First-principles data

| Compound | Symmetry | System | experimental value | Theory | Mean atomic volume [Å^3/atom] |
|---|---|---|---|---|---|
| Ga₂CO | R-3m | - | - | MACE-MPA-0 (machine-learned potential) | 10.6 |
| Al2SiO5 | Cmcm | - | Al2SiO5 (P-1): volume 9.17 Å³/atom (298 K, diffraction) | SevenNet-l3i5 (machine-learned potential) | 9.5 |
| CuCs₂SbF₆ | P4/mmm | - | - | AM05 | 19.9 |
| TiZr₂HfO₈ | Pm | +2.4% isotropic strain within the (001) plane | - | PBEsol | 11.4 |
| ZnCa₄O₅ | I4/m | - | - | PBE | 13.4 |
| GaInY₂Se₆ | P-3m1 | - | - | PET-MAD-S 1.6 (machine-learned potential) | 28.9 |
| Zr₂CSn MAX phase | - | +1.5% isotropic strain within the (0001) plane | - | PBEsol | 17.9 |
| InRh₂La₂ | P4/mbm | - | - | RPBE | 24.4 |
| WNiPb₂O₆ | I4/m | - | - | r2SCAN | 12.5 |
| Al₁₀CuPt₄ | I4/mmm | uniaxial strain ∥ [110]: +2.4% | - | PBE | 17.4 |
| face-centered cubic Ti | - | - | Ti (P63/mmc): volume 17.66 Å³/atom (diffraction) | GFN1-xTB (tight binding) | 18.3 |
| Fe2Co3Ni3 | P4mm | +1.5% biaxial strain in the (110) plane | - | MACE-MPA-0 (machine-learned potential) | 11.5 |
| Pt₃MnO₈ | C2/m | - | - | MACE-MPA-0 (machine-learned potential) | 11.1 |
| SnSiO₄ | Pc | -2% isotropic strain within the (001) plane | - | TPSS | 15.7 |
| InAl2GaS6 | R3 | +1.2% biaxial strain in the (11-20) plane | - | PET-MAD-S 1.6+D3(BJ) (machine-learned potential) | 18.6 |
| CdNi4O7 | C2/c | - | - | PBE+U | 13.2 |